Calculated properties

Task: estimate the DFT (LDA) result for Sc2O2Se [I4/mmm].
Answer: calculated direct gap Eg,dir 1.991 eV

Q: What does DFT (LDA) give for a 2D sheet of TaVAs2Br2?
A: The net magnetization is 0.0 μB/atom.

Q: What does LAK give for tetragonal WSi2 [I4/mmm] (-1.2% biaxial strain in the (001) plane)?
A: The near-Fermi-level density of states (DOS, window half-width ≈ 0.2 eV) is 0.064 states/eV per atom, the ΔE vs. the undeformed cell is 6.725 meV atom⁻¹ and the mean in-plane stress σ∥ (positive = tensile) is -6.766 GPa.

Task: estimate the MACE-MPA-0 (machine-learned potential) result for Ti4C3N [R-3m] (biaxially strained by -1.5% in the (0001) plane).
Answer: ΔE vs. the undeformed cell 8.657 meV atom⁻¹ and mean in-plane stress σ∥ (positive = tensile) -9.392 GPa

Task: estimate the r2SCAN+D3(BJ) result for molybdenum sulfide selenide (MoSeS) [P-3m1] (uniaxial strain ∥ [11-20]: -1.5%).
Answer: mean atomic volume 19 Å³ per atom

Q: What does Stillinger-Weber (force field) give for HgZn3S2Se2 [Cm] (+0.75% uniaxial strain along [100])?
A: The ΔE vs. the undeformed cell is 0.321 meV atom⁻¹ and the uniaxial stress (tension positive) is 0.615 GPa.

Q: What does DFT-PBEsol give for AlGa2InSe6 [R3] (biaxially strained by -0.8% in the (0001) plane)?
A: The (0001) out-of-plane strain is 0.622 %.

Q: What does PET-MAD-S 1.6 (machine-learned potential) give for GaInO3 [R32] (biaxially strained by +1% in the (0001) plane)?
A: The mean atomic volume is 11 Å³ per atom.
As measured, unstrained GaInO3 (P63/mmc) has a volume of 11.42 Å³/atom (diffraction).

Task: estimate the DFT-PBE result for Ba2InNbO6 [P4/mmm].
Answer: volumetric mass density 6.481 g/cm³, average nearest-neighbour interatomic distance 2.200 Å, lattice parameter along the a axis 4.170 Å, cell length c 8.523 Å and average distance from the In site to its 6 nearest neighbors 2.164 Å

Task: estimate the rVV10 result for α-molybdenum ditelluride (biaxially strained by +2% in the (0001) plane).
Answer: lowest zone-centre optic mode frequency (negative when imaginary) 22.77 cm^-1

Q: What does DFT (r2SCAN) give for SnGePb4 [P3m1] (under an applied pressure of 1 GPa)?
A: The mean atomic volume is 37 Å³ per atom.

Task: estimate the PET-OMat-S (machine-learned potential) result for VYO3 [P6_3/mmc].
Answer: relative energy E_rel (reference: Pnma structure) 89.21 meV atom⁻¹